First-principles data

zirconium platinum germanide (ZrPtGe) (F-43m, no. 216) was studied in PET-OMat-S (machine-learned potential), where its formation energy equals -1.01 eV per atom.
A freestanding sheet of InTe (indium(II) telluride) was studied in PBE+D3(BJ), where its formation energy equals -0.19 eV per atom.
Within PET-MAD-S 1.6 (machine-learned potential), Ta2NbCN2 (Amm2) is found to have a formation energy of -1.02 eV per atom.
TiMoSSe2Te (Pm, no. 6) (1/1 superlattice) was studied in rev-vdW-DF2, where its formation energy equals -0.80 eV per atom.
TaPbS2 (P63/mmc) was studied in BLYP (remark: doubtful: it includes the strain energy of another functional's geometry), where its formation energy equals -0.79 eV per atom.
Hf2Zr2CN3 (C2/m, no. 12) (2/2 superlattice) was studied in PET-OMAD-S (machine-learned potential), where its formation energy equals -1.76 eV per atom.
Al3Ga3P2As4 (Pmn2_1, no. 31) (2/2 superlattice) was studied in DFT-PBE, where its formation energy equals -0.44 eV per atom.
Within DFT (r2SCAN), Al4SbAs3 (P3m1, no. 156) is found to have a formation energy of -0.50 eV per atom.
Within DFT-PBEsol, zirconium titanium silicide (ZrTiSi2) (P2_1/m, no. 11) (2/2 superlattice) is found to have a formation energy of -0.91 eV per atom.
Within optB88-vdW, a sheet of TaS2 is found to have a formation energy of -1.23 eV per atom.
A freestanding sheet of Zn2PI was studied in PBE+D3(BJ), where its formation energy equals -0.28 eV per atom.
intermetallic SrNaHg2 (Fm-3m, no. 225) was studied in PET-OMat-S (machine-learned potential), where its formation energy equals -0.38 eV per atom.
Within MACE-MPA-0+D3(BJ) (machine-learned potential), TiSiC2 (P63mc) is found to have a formation energy of -0.07 eV per atom.
Fe2CoPt3NiRh (Pmm2, no. 25) (1/1 superlattice) was studied in SevenNet-0 (machine-learned potential), where its formation energy equals -0.09 eV per atom.
Within PBE+D3(BJ), a freestanding sheet of indium gallium sulfide (InGaS2) is found to have a formation energy of -0.57 eV per atom.
Within DFT (LDA), Sn4SSe2Te (Pmmm, no. 47) is found to have a formation energy of -0.35 eV per atom.
Zr2MoWN4 (P-6m2) (1 + 1 superlattice) was studied in DFT (r2SCAN), where its formation energy equals -0.99 eV per atom.
wurtzite indium monoantimonide (P6_3mc, no. 186) was studied in DFT (r2SCAN), where its formation energy equals -0.24 eV per atom. Measurements on InSb (F-43m) find a formation enthalpy of -30.5 kJ/mol.
HfTaCN (R3m, no. 160) was studied in PET-OMat-S (machine-learned potential), where its formation energy equals -1.17 eV per atom.
Within DFT-PBEsol, Ga3AlN2P2 (Cm) is found to have a formation energy of -0.40 eV per atom.
magnesium cadmium zinc oxide (MgCdZn2O4) (P-4m2, no. 115) (1/1 superlattice) was studied in DFT (LDA), where its formation energy equals -1.89 eV per atom.
Within DFT-PBE, ZrSnS3Te (P1, no. 1) (3/3 superlattice) is found to have a formation energy of -0.67 eV per atom.
Within r2SCAN+D3(BJ), Be2IBr3 (Cm, no. 8) is found to have a formation energy of -1.20 eV per atom.
Within DFT-PBE, Y2Nb2N4SeS (P3m1, no. 156) (2/2 superlattice) (remark: doubtful: it includes the strain energy of another functional's geometry) is found to have a formation energy of -1.33 eV per atom.